compound	space group	system	observed	theory	result
erniggliite (Tl2As2SnS6)	-	ε_biax = -2.4% in the (0001) plane	unstrained Tl2As2SnS6 (P-3): a = 6.706 Å (single crystal, 293 K, single-crystal X-ray diffraction); unstrained Tl2As2SnS6 (erniggliite, P-3): density 5.24 g/cm³ (X-ray density)	DFT-r2SCAN	lattice parameter along the a axis 6.554 Å; lattice parameter c 7.476 Å; ρ_calc 5.193 g cm⁻³; average nearest-neighbor distance 2.432 Å; minimum first-shell coordination distance d_min of S 2.242 Å; maximum first-shell S–neighbour separation r_max 2.242 Å
Zr5NiSb3	P63/mcm	-	a = 8.53, c = 5.773 Å (Hf5Sn3Cu type)	DFT-PBE	lattice parameter along the a axis 8.620 Å; lattice parameter c 5.815 Å
SbNbTe4	P-6m2	-	-	PBE+D3(BJ)	lattice parameter along the a axis 3.684 Å; lattice parameter c 14.15 Å; ρ_calc 7.237 g cm⁻³; average nearest-neighbor distance 2.914 Å; minimum first-shell coordination distance d_min of Sb 3.028 Å; maximum first-shell Sb–neighbour separation r_max 3.028 Å
ordered Mg1.5Zn1.5WN4	Pm	ε_biax = +1.5% in the (001) plane	-	DFT-PBEsol	lattice parameter along the a axis 5.346 Å; cell length b 6.722 Å; lattice parameter c 5.650 Å; ρ_calc 6.124 g cm⁻³; average nearest-neighbor distance 1.944 Å; minimum first-shell coordination distance d_min of Mg 2.062 Å
MnPtNi2	Pmmm	+0.5% uniaxial deformation along [001]	-	DFT-PBE	lattice parameter along the a axis 2.696 Å; cell length b 3.623 Å; lattice parameter c 5.278 Å; ρ_calc 11.84 g cm⁻³; average nearest-neighbor distance 2.603 Å; minimum first-shell coordination distance d_min of Mn 2.603 Å
hexagonal La2O3	P-3m1	-0.8% biaxial strain in the (0001) plane	unstrained La2O3 (P-3m1): density 6.51 g/cm³ (theoretical full density); unstrained La2O3 (hexagonal, P-3m1): a = 3.938, c = 6.142 Å	DFT-PBEsol	lattice parameter along the a axis 3.879 Å; lattice parameter c 6.106 Å; ρ_calc 6.799 g cm⁻³; average nearest-neighbor distance 2.409 Å; minimum first-shell coordination distance d_min of La 2.338 Å; maximum first-shell La–neighbour separation r_max 2.695 Å
ZnSnS2	P-6m2	-	-	rev-vdW-DF2	lattice parameter along the a axis 3.843 Å; lattice parameter c 17.26 Å; ρ_calc 3.734 g cm⁻³; average nearest-neighbor distance 2.437 Å
AuBiTe2	P3m1	-	-	DFT-PBEsol	lattice parameter along the a axis 4.588 Å; lattice parameter c 7.781 Å; ρ_calc 7.741 g cm⁻³; average nearest-neighbor distance 2.801 Å